hexagonal Nb₃Al₃C₅ (P6₃/mmc); SevenNet-0 (machine-learned potential); elastic modulus C44 101.4 GPa; isotropic Poisson ratio (VRH) 0.289; aggregate compressional wave velocity VP 7.848 km/s; polycrystalline transverse sound velocity 4.271 km/s; Debye temperature ΘD from the average sound velocity 626.8 K
hexagonal Cu₃S₂Se (P6̄m2); PBE; formation enthalpy -0.12 eV atom⁻¹
rhombohedral WSeTe (R3m); r2SCAN; theoretical band-gap energy 0.84 eV
PbAlGeH (P3m1), +3% uniaxial strain along [0001]; LDA; average DOS within approximately ±0.2 eV of the Fermi level 0.138 states/eV per atom; energy relative to the unstrained structure 2.157 meV per atom; axial stress under uniaxial loading (tensile positive) 1.200 GPa
trigonal Hf₃SiNb₂N₆ (P3̄m1), ε_[112̄0] = +0.5%, uniaxial; PET-OMat-S (machine-learned potential); mean atomic volume 11.0 Å³/atom
rhombohedral Cs₄HfSnCl₁₂ (R3̄m), ε_biax = -1.5% in the (101̄0) plane; PBEsol; theoretical band-gap energy 2.91 eV
SnGeSi2O8 (Cmm2), -3% biaxial strain in the (001) plane, other dimensions held; optB86b-vdW; theoretical smallest valence-to-conduction band gap at the same k-point 3.281 eV
trigonal CoNiCu (P3m1); vdW-DF2; average DOS within approximately ±0.2 eV of the Fermi level 1.195 states/eV per atom; mean magnitude of the group velocity on the Fermi surface 2.797 10⁵ m/s; spin polarization ratio near the Fermi energy -71.66 %; maximum spin magnetic moment on a single atom 1.709 μ_B
rhombohedral chromium(III) sulfide (R3̄); LDA; mean atomic volume 15.1 Å³/atom
orthorhombic HfWO₅ (Pmn2₁); HSE06@PBE; theoretical band-gap energy 2.58 eV
trigonal Ga₃AlP₄ (P3m1); PET-OMat-S (machine-learned potential); mean atomic volume 20.9 Å³/atom
hexagonal Co₄GeSi (P6̄m2); PBEsol; average DOS within approximately ±0.2 eV of the Fermi level 1.028 states/eV per atom
MnCoNi (P3m1); PBEsol; formation enthalpy 0.13 eV atom⁻¹
trigonal WMoN₂ (P3̄m1); revTPSS (remark: doubtful: it includes the strain energy of another functional's geometry); formation enthalpy -0.33 eV atom⁻¹
orthorhombic TiFeO₃ (Cmcm); PBE; magnetic moment per atom 0.80 μ_B/atom
hexagonal manganese bismuth (P6₃/mmc), in the ferromagnetic phase; PBEsol; average DOS within approximately ±0.4 eV of the Fermi level 0.536 states/eV per atom; spin polarization ratio near the Fermi energy -9.05 %; maximum spin magnetic moment on a single atom 3.409 μ_B; vs experimental value: MnBi (low-temperature phase (LTP), P63/mmc): ordered moment 3.8 μB (for Mn, low temperature, approximate, neutron scattering)
ilmenite-type MnSnO3 (R-3), -0.75% biaxial strain in the (0001) plane; rigid-ion Morse (force field); mean atomic volume 12.1 Å³/atom; vs experimental value: unstrained MnSnO3 (R-3): volume 12.02 Å³/atom (diffraction)
orthorhombic TaNb₂C₃ (Immm), ε_biax = +1% in the (001) plane; PBE; mean atomic volume 11.4 Å³/atom
rhombohedral MoSTe (R3m), ε_[11̄00] = -1%, uniaxial; LDA; theoretical smallest valence-to-conduction band gap at the same k-point 1.461 eV
zirconium disulfide, two-dimensional structure, uniaxial strain of +4.8% in the sheet plane, transverse to the shortest primitive vector; r2SCAN; energy relative to the unstrained structure 19.94 meV per atom; uniaxial membrane stress (negative in compression) 3.487 N/m
cubic Cr₃InN (Pm3̄m); LDA; mean atomic volume 11.3 Å³/atom
NaFeO2 (C2/m); SevenNet-l3i5 (machine-learned potential); mean atomic volume 11.0 Å³/atom; vs experimental value: NaFeO2 (Pna21): volume 13.60 Å³/atom (diffraction)
LuVO3 (Pm-3m), on the lattice of LaVO3; PBEsol (remark: doubtful); maximum spin magnetic moment on a single atom 0.626 μ_B; vs experimental value: unstrained LuVO3 (Pnma): ordered moment 1.2 μB (single crystal, for V, single-crystal neutron diffraction and spherical neutron polarimetry)
monoclinic CaMgH₄ (P2₁/m); GW (G0W0 from PBEsol); theoretical band-gap energy 4.06 eV